Simulation summary

NbRuCo [No. 74], (100) in-plane biaxial strain of +1%; DFT-PBEsol; mean atomic volume 14 Å³ per atom
Hf3Nb3C4 [No. 156], P = 5 GPa; MACE-MPA-0 (machine-learned potential); mean atomic volume 14 Å³ per atom
α-iron trifluoride, (0001) in-plane biaxial strain of +1.5%; PET-OMat-S (machine-learned potential); mean atomic volume 14 Å³ per atom; vs observed: unstrained FeF3 (R-3c): volume 12.98 Å³/atom (diffraction)
CdZn4Te5 [I-4m2]; DFT (LDA); mean atomic volume 28 Å³ per atom
ScTaO4 [P21], -0.5% uniaxial strain along [100]; DFT-PBE; mean atomic volume 11 Å³ per atom
monoclinic hafnia, ε_[001] = -1%, uniaxial; DFT-PBEsol; mean atomic volume 11 Å³ per atom; vs observed: unstrained HfO2 (P21/c): volume 11.53 Å³/atom (diffraction)
In2Ga2SSe3 [P3m1], -0.5% biaxial strain in the (0001) plane; PET-OMat-S+D3(BJ) (machine-learned potential); mean atomic volume 26 Å³ per atom
Hf2ZrCr2N5 [No. 160], (0001) in-plane biaxial strain of +1.5%; DFT-PBEsol; mean atomic volume 10 Å³ per atom